[r2SCAN] K2CuF5 (P4/mmm): theoretical band gap = 1.39 eV
[HSE06] CsPbI3 (Fddd): theoretical band gap = 3.68 eV
[r2SCAN] LaCrO4Cl (C2/m, No. 12): theoretical band gap = 2.01 eV
[HSE06] LiBi3O4I2 (Amm2, No. 38): theoretical band gap = 2.75 eV
[HSE06] CrNbI6 (P-31m, No. 162): theoretical band gap = 0.87 eV
[HSE06] Ba3In2O6 (I4/mmm, No. 139): theoretical band gap = 2.14 eV; vs experiment: band gap = 2.8 eV (tetragonal, powder)
[HSE06] barium sulfide (BaS) (Pm-3m, No. 221): theoretical band gap = 2.43 eV; vs experiment: BaS (Fm-3m): band gap = 3.81 eV (an indirect gap, at an unstated temperature)
[r2SCAN] TaFeCoSi (F-43m, No. 216): theoretical band gap = 0.00 eV
[r2SCAN] lead metatantalate (PbTa2O6) (R-3m, No. 166): theoretical band gap = 3.57 eV
[HSE06] Ba3Dy4O9 (R-3c, No. 167) (remark: 4f levels left out): theoretical band gap = 5.22 eV
[PBE] ErAuSn (P63mc) (remark: 4f levels left out): theoretical band gap = 0.00 eV
[HSE06] matlockite-type CaIF (P4/nmm): theoretical band gap = 5.22 eV